Within HSE06@PBE, a sheet of BiGaS3 is found to have a calculated electronic band gap of 2.50 eV.
Within DFT-LDA, Rb₂PbGeO₄ [C2] (remark: doubtful) is found to have an effective mass of electrons of 1.72 m₀.
Within GGA-PBEsol, GeSi₃ [Cm] (+1.5% uniaxial strain parallel to [100]) is found to have an effective mass of electrons of 0.27 m₀.
Within GGA-PBE, CdZnSeS [Pmm2] (remark: without LO-TO splitting) is found to have a highest optical phonon frequency at Γ of 255 cm-1.
PbGeSSe [Pmm2] was studied in WC, where its average volume per atom equals 25.8 Å³ per atom.
Sn2Ge5Si5 [P3m1] was studied in PET-OMat-S (machine-learned potential), where its lowest optical-branch frequency at the BZ center (negative for an imaginary mode) equals 38.91 cm-1.
Within r²SCAN, CaF2 [Fm-3m] is found to have an average volume per atom of 13.4 Å³ per atom. Measurements on it find a volume of 13.59 Å³/atom (diffraction).
TiTa₄NbC₆ [P3m1] (+2.4% uniaxial strain parallel to [0001]) was studied in PET-OMat-S (machine-learned potential), where its E_strain equals 7.418 meV atom⁻¹ and its uniaxial stress (tension positive) equals 9.095 GPa.
MgZr₂O₅ [Cmcm] ((001)-plane biaxial strain: +1.5%) was studied in GLLB-SC, where its effective mass of electrons equals 2.25 m₀.
CdZn₂O₃ [P3m1] was studied in GGA-PBE, where its K0 equals 111 GPa.
Hf₃ZrO₈ [Pmm2] (+3% uniaxial strain parallel to [010]) was studied in DFT-LDA, where its calculated minimum direct energy gap equals 4.276 eV.
Within r²SCAN, Hg3SSeTe [P3m1] is found to have a lowest optical-branch frequency at the BZ center (negative for an imaginary mode) of 14.01 cm-1.